{"compound": "AcZn2VN4", "space_group": "I-42m", "method": "DFT (r2SCAN)", "a-axis length [Å]": 5.370, "cell parameter along the c axis [Å]": 7.349, "density [g/cm^3]": 7.284, "mean distance to the closest neighbouring atom [Å]": 1.980, "shortest Zn–X distance (X in the first shell) [Å]": 2.089, "longest Zn bond length in the first coordination shell [Å]": 2.089}
{"compound": "Ti2PdNi3Al2", "space_group": "P-4m2", "method": "DFT (r2SCAN)", "a-axis length [Å]": 4.198, "cell parameter along the c axis [Å]": 5.970, "density [g/cm^3]": 6.821, "mean distance to the closest neighbouring atom [Å]": 2.552}
{"compound": "NbPd6Sn", "space_group": "P4/mmm", "method": "DFT (r2SCAN)", "a-axis length [Å]": 3.964, "cell parameter along the c axis [Å]": 7.976, "density [g/cm^3]": 11.26, "mean distance to the closest neighbouring atom [Å]": 2.764}
{"compound": "palmierite-type Sr3V2O8", "method": "DFT (r2SCAN)", "a-axis length [Å]": 5.609, "cell parameter along the c axis [Å]": 20.12, "density [g/cm^3]": 4.478, "mean distance to the closest neighbouring atom [Å]": 1.883, "shortest V–X distance (X in the first shell) [Å]": 1.692, "longest V bond length in the first coordination shell [Å]": 1.712, "measured": "a = 5.62, c = 20.113 Å (powder, 295 K, X-ray diffraction)"}